Calculations on indium orthovanadate (InVO4) (space group Cmcm, No. 63) with r2SCAN+rVV10 yield a calculated bandgap energy of 3.58 eV. Calculations on Fe6Ga2B (space group P-62m, No. 189) with r2SCAN yield a density of 7.74 g cm⁻³, a ΔE vs. competing phases of 20 meV atom⁻¹, a cohesion energy of 4.57 eV atom⁻¹ and a DOS at E_F of 0.63 per eV per atom. Calculations on Cd2SnSiP4 (space group I-4) (carriers: electrons) with HSE06 with spin-orbit coupling where it matters, at 300 K yield an n-type DOS effective mass m_d* at the HSE06 level of 0.15 m₀. Calculations on Ti4GaAlN2 (space group P-6m2) (temperature: 300, mass of: Ga, mass: 27.0) with Boltzmann equation in r2SCAN, with Ga's mass set to 27 yield a mean fractional linewidth ⟨Γ/ω⟩ at T = 300 K from the phonon BTE (r2SCAN, one element assigned a different mass) of 0.48 %, a wave-like tunneling fraction of the lattice thermal conductivity at 300 K from the Boltzmann transport equation in r2SCAN with the mass of one element altered of 0.57 %, a r2SCAN BTE 4ph share of heat-carrying phonon scattering at T = 300 K with mass substitution on one element of 8.1 % and a phonon MFP at 50% κ_L accumulation at 300 K from the r2SCAN BTE with the atomic mass of one element modified of 39.8 nm. With r2SCAN, we obtain for PtSnO4 (space group I41md, No. 109) a r2SCAN Boltzmann-transport lattice thermal conductivity κ_l along the best-conducting direction at 300 K of 24.90 W m-1 K-1. With harmonic phonons in HSE06 (with PBEsol+U's Born charges), we obtain for copper(II) metavanadate (CuV2O6) (space group P-1, No. 2) an average phonon frequency (HSE06) of 417 1/cm, a vibrational zero-point energy (ZPE) with the HSE06 hybrid functional of 77.5 meV atom⁻¹, a HSE06 frequency of the lowest cell-doubling zone-boundary mode (imaginary modes shown as negative) of 43 1/cm, a phonon ω_max (HSE06) of 1073 1/cm, a ⟨F⟩_O (HSE06) of 277 N/m and a centroid of the O partial phonon DOS (HSE06) of 458 1/cm. With r2SCAN, we obtain for Sr2Ag5Cd5 (space group Cmmm) a total magnetic moment per atom of 0.00 μB/atom. Calculations on cadmium(II) telluride (CdTe) with r2SCAN+rVV10 yield a mean atomic volume of 34.8 Å^3/atom. In the lab, CdTe (F-43m) shows a volume of 34.01 Å³/atom (diffraction). With r2SCAN, we obtain for the (20-1) surface plane of ScTi2N2 (space group C2/m, No. 12) an E_vac − E_F of 3.15 eV. Calculations on Mg2CdZn2Se5 (space group Imm2, No. 44) with a fit to the RPA's screening (on r2SCAN's bands) yield an inverse range of the dielectric screening of 1.17 Å⁻¹. Calculations on Ba4Rh3C5 (space group C2/m, No. 12) with r2SCAN yield an intermediate principal plasma energy normalized to the largest of 0.62, a solar absorptance of a flat surface of 61 %, a T_vis (daylight, 200 nm thick film) of 0.00 %, a negative of the ratio of the real to the imaginary part of the permittivity at 555 nm of 0.00, an optical reflectivity at a wavelength of 555 nm of 38 % and a polarization-dependent reflectance difference (555 nm) of 13 points. Calculations on BaPbCl2F2 (space group P4mm, No. 99) with r2SCAN+rVV10 yield a bulk elastic modulus of 55 GPa. With r2SCAN, we obtain for the (001) surface of Al11O15N (space group P1) a specific surface energy of 1.61 J/m². With Boltzmann equation in r2SCAN+U, we obtain for Zn3MnFe8O16 (space group P-4m2) a proportion of κ_lat due to intermode phonon tunnelling at 300 K (Boltzmann transport, r²SCAN+U) of 3.28 % and an average phonon linewidth-to-frequency ratio at 300 K from the Boltzmann transport equation with r2SCAN+U of 1.92 %. With a model fitted to full electron-phonon transport (PBEsol, on bands fitted to HSE06's, with spin-orbit coupling), we obtain for ZnBeO2 (space group I-42d, No. 122) (remark: not converged) a maximum p-type power factor (direction-averaged, from a model fitted to full matrix elements) of 6.7 μW/(cm K²). With r2SCAN, we obtain for the (012) surface plane of CaMg4Zn (space group Pmma, No. 51) an E_vac − E_F of 3.57 eV. Calculations on Y3Mg2Pd3 (space group P63/mcm, No. 193) with r2SCAN yield an enthalpy of formation of -0.73 eV atom⁻¹. With Boltzmann equation in r2SCAN, we obtain for BeZnGe2As4 (space group I-4, No. 82) a Wigner coherence term as a fraction of the total lattice thermal conductivity at 300 K (r2SCAN, Boltzmann transport) of 0.19 %, a κ_L anisotropy (max/min) at 300 K from the r²SCAN phonon BTE of 1.15, a smallest principal value of the lattice thermal conductivity tensor at 300 K from the Boltzmann transport equation with r²SCAN of 25.16 W m-1 K-1, a mean fractional phonon linewidth at T = 300 K from r²SCAN Boltzmann transport calculations of 0.43 % and a r2SCAN direction-averaged lattice thermal conductivity κ_L at 300 K of 27.7 W m-1 K-1. With r2SCAN, we obtain for Ba3W2O9 (space group R-3c, No. 167) an enthalpy of formation of -2.92 eV atom⁻¹. With r2SCAN+U+rVV10, we obtain for ilmenite-type TiSnO3 a density of 4.68 g cm⁻³ and a ΔE vs. competing phases of 30 meV atom⁻¹. With anisotropic Eliashberg theory in PBEsol, we obtain for hafnium silicon selenide (HfSiSe) (space group P4/nmm, No. 129) (remark: relaxed again to a c axis 11% shorter than its try's) a critical temperature within the anisotropic Migdal–Eliashberg formalism of 0.0 K. Calculations on MnTi2F9 (space group Cc, No. 9) with r2SCAN+U yield a G of 20 GPa and a Young's modulus of elasticity of 42 GPa. Calculations on Ca8Fe5Al3O20 (space group P1, No. 1) with r2SCAN+U yield a total magnetic moment per atom of 0.00 μB/atom. With r2SCAN, we obtain for Zr3O (space group Cmmm, No. 65) a G of 80 GPa and a Young's modulus of elasticity of 201 GPa. With r2SCAN, we obtain for the (010) surface plane of orthorhombic sodium metatantalate (space group Pnma, No. 62) (against: water) an E_vac − E_VBM (semilocal DFT) of 5.98 eV and an electron affinity (semilocal DFT) of 2.75 eV. With HSE06, we obtain for ferroelectric perovskite cadmium metatitanate (space group Pna21, No. 33) (temperature: 300) a component of the lattice thermal conductivity tensor along c at 300 K (DFT-HSE06, BTE) of 2.68 W m-1 K-1. With r2SCAN+rVV10, we obtain for Ta3NbV4O20 (space group Pm, No. 6) a total magnetic moment per atom of 0.00 μB/atom. With HSE06, we obtain for Zn5In2S8 (space group I-4m2, No. 119) a calculated lowest direct bandgap of 2.63 eV and a calculated E_gap with SO coupling of 2.62 eV. Experiment gives Zn5In2S8 (P3m1) a band gap of 2.88 eV (powder, diffuse reflectance). Experiment gives Zn5In2S8 (hexagonal) a band gap of 2.84 eV. With r2SCAN+rVV10, we obtain for Bi5Se8 (space group F-43m, No. 216) a density of 6.49 g cm⁻³, a ΔE vs. competing phases of 115 meV atom⁻¹, a cohesion energy of 2.95 eV atom⁻¹ and a DOS at E_F of 0.60 per eV per atom. With r2SCAN with independent particles and HSE06's gap, at long wavelengths, we obtain for CuAl2AsSe2 (space group I-4m2, No. 119) an IPA birefringence Δn(0) in the static limit of 0.049 and a static refractive index in the independent-particle approximation of 2.60. Calculations on Li2MgSiSe4 (space group I-42m) with r2SCAN+rVV10 yield a density of 3.44 g cm⁻³, a ΔE vs. competing phases of 15 meV atom⁻¹ and a cohesion energy of 3.70 eV atom⁻¹. Calculations on the (10-10) surface plane of Hf2GaN (space group P63/mmc, No. 194) with r2SCAN+rVV10 yield a specific surface energy of 1.94 J/m².